Computed values

Q: What does DFT (PBEsol) give for W$_{3}$MoO$_{12}$ (P4) (remark: without LO-TO splitting)?
A: The highest Γ-point phonon frequency is 1050 cm⁻¹.

Q: What does MACE-MPA-0 (machine-learned potential) give for TiZr$_{2}$S$_{6}$ (Immm) (remark: doubtful: it relaxed to a cell whose proportions differ from the given one's by over 8%; without LO-TO splitting)?
A: The highest Γ-point phonon frequency is 270 cm⁻¹.

Q: What does PBE+D3(BJ) give for InAlSe3 (P63/mmc) (remark: without LO-TO splitting)?
A: The highest Γ-point phonon frequency is 356 cm⁻¹.

Task: estimate the PET-OMat-S (machine-learned potential) result for orthorhombic RuTe$_{2}$ (remark: without LO-TO splitting).
Answer: highest Γ-point phonon frequency 227 cm⁻¹
In the lab, RuTe2 (Pa-3) shows a highest zone-centre phonon of 247 cm⁻¹ (single crystal, 80 K, far-infrared reflectance peak).